According to G₀W₀@r2SCAN, with spin-orbit coupling where it matters, averaged at 300 K, over all directions, ordered Sb2Te0.5Se2.5 in Pmn21 (start: r²SCAN, carriers: electrons) has a mean G₀W₀ electron effective mass of 0.38 m0. According to DFT-r2SCAN, an Os4Ta3Li(001) slab in P4/mmm has a γ_surf of 3.00 J/m^2. At the r2SCAN+U+rVV10 level, VBa2I6 in P21/c (remark: the magnetic order is undecided) shows a magnetic moment of 0.33 μ_B/atom. At the DFT-r2SCAN level, NbAg2RbS4 in I222 shows a mass per unit volume of 4.15 g/cm³, a decomposition energy (negative if stable) of 43 meV/atom and a cohesion energy of 3.94 eV per atom. At the DFT-HSE06 level, RuZn5Mg10F32 in Pmmm shows a calculated E_g of 3.14 eV. At the r2SCAN+rVV10 level, BiSiTe3 in R-3 shows a shear modulus μ of 13 GPa and a Young's modulus E of 34 GPa. According to DFT-r2SCAN, K2InCr2VS8 in C2/m has a bulk modulus B of 39 GPa. According to DFT-HSE06, zinc silicon phosphide in Pca21 has an enthalpy of formation of -0.39 eV per atom. In the lab, ZnSiP2 (I-42d) shows a formation enthalpy of -123.9 kJ/mol. According to DFT-r2SCAN, Rh3ReW2 in P2/c has a resistivity ρ at 300 K of 14.2 uOhm cm. According to r2SCAN+rVV10, H in an interstitial position (H_i) in HgTa2C in P63/mmc has a binding energy of a single interstitial H atom of -0.27 eV, a change in cell volume induced by one extra hydrogen atom of 3.5 Å³ and a change in the cell's net magnetic moment due to a single hydrogen interstitial of 0.00 Bohr magnetons. At the DFT-HSE06 level, NbGa5La3O14 in C2 shows a calculated E_g of 1.76 eV. According to DFT-r2SCAN, Mg2PdO4 in Cm has a calculated E_g of 0.78 eV. At the DFT-r2SCAN level, the (100) surface of Rh2ZrSn in I4/mmm shows a γ_surf of 1.70 J/m^2. According to r2SCAN+U, V3K2O8 fresnoite (remark: the magnetic order is undecided) has a maximum on-site magnetic moment of 0.66 Bohr magnetons, a magnetic polarization J of 0.06 T and an E(lowest non-FM order) − E(FM) of 0.0 meV per magnetic atom. In the lab, it shows an ordered moment of 0.72 μB (single crystal, for V, 1.6 K, single-crystal neutron diffraction). According to r2SCAN+rVV10, a beta-lutetium pyrosilicate(132) slab has a γ_surf of 1.51 J/m^2. At the DFT-r2SCAN level, Mo4Cs5SbO16 in P-1 shows a mass per unit volume of 4.48 g/cm³, a decomposition energy (negative if stable) of 4 meV/atom and a cohesion energy of 5.02 eV per atom. At the DFT-r2SCAN level, Nb3HC2O in P-3m1 shows a V/N of 10.9 Å^3/atom. According to r2SCAN+rVV10, La5Ge2Te2 in Cmce has a shear modulus μ of 26 GPa and a Young's modulus E of 67 GPa. According to DFT-r2SCAN, BaAl2O7B2 in R32 has a calculated E_g of 5.27 eV. Experimentally, BaAl2O7B2 (R32) has an optical gap of 6.19 eV. According to DFT-HSE06, BeCa2As2 in Ibam has a calculated E_g of 1.27 eV. According to DFT-r2SCAN, a Bi2Os2Hf3(001) slab in I4/mmm has a work function of 4.12 eV. At the DFT-r2SCAN level, Li2BeSiSe4 in Pc shows a magnetic moment of 0.00 μ_B/atom. At the DFT-r2SCAN level, the (010) surface of CsRbSn2P2 in Pmc21 shows a γ_surf of 0.29 J/m^2. According to G₀W₀@r2SCAN, WLa2O6 in I41/acd (start: r²SCAN) has a smallest vertical quasi-particle gap at the G₀W₀ level with an r²SCAN reference of 5.71 eV and a r2SCAN-based G0W0 direct–fundamental gap difference of 0.13 eV. At the DFT-r2SCAN level, CsNi30Be16As2 in P4/mmm (remark: the magnetic order is undecided) shows a maximum on-site magnetic moment of 0.86 Bohr magnetons, a magnetic polarization J of 0.05 T, an absolute spin polarisation at the Fermi level of 18 % and an E(lowest non-FM order) − E(FM) of -1 meV per magnetic atom. At the r2SCAN+rVV10 level, Ge in C2/m shows a mean specific surface energy of the Wulff polyhedron of 1.03 J/m^2, a proportion of the equilibrium particle surface occupied by the dominant facet type of 36 %, a degree of flatness of the equilibrium particle shape of 1.33, a crystal elongation from the Wulff construction of 1.03, a sphericity of the equilibrium crystal shape of 0.90 and an E_form (5 nm NP) of 0.244 eV per atom. Measurements on Ge (Fd-3m) find a surface energy of 1.06 J/m² ({111} implied). At the DFT (LDA) level, Hf5Y4N10 in P2/m shows a calculated E_g of 0.00 eV. At the HSE06+D3 level, CdCu2GeTe3Se in Cm shows an enthalpy of formation of -0.25 eV per atom. At the DFT-HSE06 level, MoZn4In7Sn4P16 in P-4 shows a calculated E_g of 0.83 eV. According to the study of a defect in HSE06 (with r2SCAN's lattice and size correction), P on S's site in KCu2BS3 in Pnma has a depth of the defect donor level from the conduction band edge (HSE06 hybrid functional) of 2.56 eV, a HSE06 defect acceptor level above the VBM of 0.95 eV and a HSE06 ionization energy of the deepest defect level, measured from the nearer band edge of 0.95 eV. According to a learned potential, on slabs that it relaxed and DFT didn't, Sc2KSb2 in I4/mmm (face: (0 0 1)) has a Wulff-averaged surface energy from slabs optimized by a machine learning interatomic potential without DFT relaxation of 0.50 J/m^2, a fractional contribution of the dominant facet family to the Wulff surface area, using MLFF-relaxed rather than DFT-relaxed slabs of 51 %, a flatness of the Wulff construction from slabs optimized with a machine-learned interatomic potential and not with DFT of 2.76, a Wulff shape elongation (MLIP-relaxed slabs, no DFT relaxation) of 1, an equilibrium morphology sphericity (slabs optimised by ML potential, not by DFT) of 0.78 and a {001} contribution to the surface area of the equilibrium crystal shape (ECS), from slabs optimized with an ML potential rather than DFT of 36 %. At the r2SCAN+U level, NiCu8Ca7O16 in Amm2 shows a decomposition energy (negative if stable) of 52 meV/atom.